DFT results

1. (110) Cu1 Fe2 Ni1 surface (space group P4/mmm), 7.1 Å slab: vdW-DF-cx work function 4.62 eV
2. (110) zinc-blende AlAs surface, 8.1 Å slab: HSE06+D3(BJ) calculated band gap 1.87 eV [experimental value: bulk AlAs (zincblende, F-43m): band gap 2.15 eV (298 K)]
3. Al2 Ni1 Ru1 (space group P4/mmm): r²SCAN volume 12.6 Å³ per atom
4. (111) cubic BaF2 surface (space group Fm-3m), 10.9 Å slab: GGA-PBE ionization potential 7.27 eV
5. Au1 Pt3 (space group C2/c): GGA-PBEsol lattice constant a 9.698 Å, lattice constant b 5.589 Å, lattice constant c 4.838 Å, density 20.99 g/cm³, mean distance to the nearest neighbour 2.766 Å, β of the conventional cell 109.3 °
6. Si2 Sn1 (space group P-1): GGA-PBEsol calculated band gap 0.18 eV
7. Ge2TeSe, sheet: GGA-PBE ionization potential 4.35 eV
8. (110) zinc-blende InP surface, 10.4 Å slab: HSE06@PBE electron affinity 3.88 eV [experimental value: electron affinity 4.4 eV ((110) face, derived from the photoelectric threshold)]
9. GaAl5N6 (space group P3m1), Sc substituting for Al (site 3 of 5), 1 in 20: MACE-MPA-0 (machine-learned potential) substitution energy 0.17 eV
10. (100) Cd3 Hg2 Se1 Te4 surface (space group I-4m2), 4.6 Å slab: GGA-PBE electron affinity 3.79 eV
11. Al1 B1 Ga1 In5 P8 (space group Pm): GGA-PBEsol hole mass (harmonic mean over directions) 0.168 m_e, energy of mixing from In5Ga2AlP8 and In5B2AlP8 in the Pm structure 2.937 meV/atom
12. PtHgSn (space group F-43m): GGA-PBE density of states within about 0.4 eV of the Fermi level 0.427 states/eV per atom
13. CoCuAl2 (space group P4/mmm), (110) surface, 10.2 Å film: r²SCAN (remark: doubtful: it includes the strain energy of another functional's geometry) surface energy 1.77 J/m²
14. Ba3 O9 Ti2 Zr1 (space group Cmm2), neutral O monovacancy (next to 1 Ti), 30-atom simulation cell, with respect to the elemental phases: GGA-PBEsol defect formation energy 5.67 eV
15. SrIn2SbP (space group P63mc), (11-20) surface, 8.8 Å film: GGA-PBE electron affinity 3.42 eV
16. NbMoSe4, sheet: r²SCAN lattice constant a 3.413 Å, lattice constant b 5.909 Å, mean distance to the nearest neighbour 2.554 Å, height between the outermost atoms 3.341 Å, mean distance from Mo to its 6 nearest neighbours 2.552 Å
17. Hf2 S1 (space group P63/mmc), neutral Hf monovacancy, supercell size: 24 atoms: GGA-PBE (remark: doubtful) density of states within about 0.4 eV of the Fermi level 0.502 states/eV per atom
18. Hg3B2O6 (space group R-3c), sheet, 2 layers: HSE06@PBE calculated smallest direct gap 4.625 eV
19. Cd4 S1 Se2 Te1 (space group Pmm2): HSE06@PBE calculated band gap 1.00 eV
20. Si5Ge3 (space group P-43m): DFT-LDA volume 20.3 Å³ per atom
21. (100) ordered NiGe0.5Si0.5 surface (space group Pmn21), 5.1 Å slab: AM05 density of states within about 0.2 eV of the Fermi level 0.533 states/eV per atom
22. Mo1 Se1 Te1 (space group P3m1), nanosheet, 2 ML: DFT-LDA (remark: doubtful) electron affinity 4.98 eV
23. (11-20) Pt1 Se1 Te1 surface (space group P3m1), 3.9 Å slab: GGA-PBEsol ionization potential 4.36 eV
24. (11-20) EuGe2-type BaSi2 surface, 12.2 Å slab: r²SCAN calculated band gap 0.00 eV [experimental value: bulk BaSi2 (Pnma): band gap 1.24 eV (diffuse reflectance)]